PbVS2 (P63/mmc), -2% biaxial strain in the (11-20) plane
functional: PBEsol
remark: doubtful
DOS within ~0.2 eV of E_F: 0.302 states/eV per atom

MgLi (P-6m2), +1.5% biaxial strain in the (10-10) plane
functional: PBEsol
V/N: 21.3 Å³/atom

ordered Ge0.5Sn0.5O2 (Cmmm), -1.5% uniaxial strain along [010]
functional: LDA
frequency of the lowest Γ-point optical mode (negative values denote imaginary frequencies): 116.8 cm⁻¹

W3NbS8, nanosheet, -1.2% uniaxial strain along a shortest lattice vector
functional: GFN1-xTB (tight binding)
DOS within ~0.2 eV of E_F: 0.511 states/eV per atom
strain energy E_s: 1.380 meV atom⁻¹
uniaxial stress (tension positive): -1.173 N/m

ordered Sc0.5In0.5Co3N (P4/mmm)
functional: PBE
DOS within ~0.2 eV of E_F: 0.598 states/eV per atom
spin polarisation in the vicinity of the Fermi level: -18.93 %
highest spin magnetic moment among all atomic sites: 0.952 μB

AlGa4InN6 (P3m1)
functional: MACE-MPA-0 (machine-learned potential)
VRH shear modulus G: 89.86 GPa
E_VRH: 225.5 GPa
elastic stiffness constant C11: 290.8 GPa
elastic stiffness constant C12: 100.4 GPa
elastic stiffness constant C13: 67.16 GPa
elastic stiffness constant C33: 328.6 GPa

AgPt (P63/mmc)
functional: TPSS
DOS within ~0.2 eV of E_F: 0.399 states/eV per atom
mean carrier speed at the Fermi energy: 8.508 10⁵ m/s

Ni2ThP2 (P4/nmm), +2.25% biaxial strain in the (100) plane
functional: LDA
DOS within ~0.2 eV of E_F: 0.455 states/eV per atom

VBiO4 (Cmmm)
functional: PBEsol
remark: doubtful
DOS within ~0.2 eV of E_F: 0.098 states/eV per atom

VTaC2 (R-3m), +3% biaxial strain in the (10-10) plane
functional: PBEsol
calculated VBM–CBM gap: 0.00 eV

RuSrO3 (I4/mcm)
functional: HSE06
highest spin magnetic moment among all atomic sites: 1.156 μB
experiment: RuSrO3 (Pnma): ordered moment 1.4 μB (for Ru, neutron powder diffraction)

AlTiSc2O6 (P4/mmm)
functional: optB88-vdW
remark: doubtful: it includes the strain energy of another functional's geometry
formation energy per atom: -3.13 eV per atom

InP, +2% biaxial strain in the (001) plane
functional: LDA
remark: without LO-TO splitting
top zone-centre optical mode: 301 cm⁻¹
experiment: unstrained InP (zinc blende, F-43m): highest zone-centre phonon 302 cm⁻¹ (confocal micro-Raman)

InBN2 (P3m1), at 4 GPa
functional: PBE
V/N: 10.6 Å³/atom

ordered CuIn0.5Al0.5O2 (P-3m1)
functional: SevenNet-0 (machine-learned potential)
remark: without LO-TO splitting
top zone-centre optical mode: 741 cm⁻¹

BeGeAs2 (R3m)
functional: PBE
formation energy per atom: -0.12 eV per atom